Simulation summary

* Cd3F2Br2Cl2 (Fmmm), +1% uniaxial strain along [010]: revPBE+D3 V/N 30.0 Å^3/atom
* RbNaHI (P4mm), +2% axial strain in the [001] direction: SevenNet-0 (machine-learned potential) V/N 35.9 Å^3/atom
* Mn5C2 (C2/c), +3% biaxial strain in the (001) plane: MACE-MPA-0 (machine-learned potential) V/N 9.4 Å^3/atom; vs measured: unstrained Mn5C2 (C2/c): volume = 9.66 Å³/atom (298 K, diffraction)
* lanthanum manganese silicide LaMnSi₂ (Cmcm): MACE-MPA-0 (machine-learned potential) V/N 19.0 Å^3/atom; vs measured: volume = 18.86 Å³/atom (293 K, diffraction)
* zirconium titanium vanadium silicide ZrTi₂VSi₄ (Pmm2), at 4 GPa: r2SCAN V/N 14.9 Å^3/atom
* tetragonal BTO (P4mm), ε_biax = -1% in the (001) plane: PET-OMAD-S (machine-learned potential) V/N 12.7 Å^3/atom; vs measured: unstrained BaTiO3 (P4mm): volume = 12.81 Å³/atom (298 K, diffraction)
* AlBSb₂ (P6̄m2): PBE+D3 V/N 31.5 Å^3/atom
* nickel monosilicide (P6₃/mmc), relaxed from the NiAs structure type: MACE-MPA-0 (machine-learned potential) V/N 12.7 Å^3/atom; vs measured: NiSi (Pnma): volume = 12.15 Å³/atom (diffraction)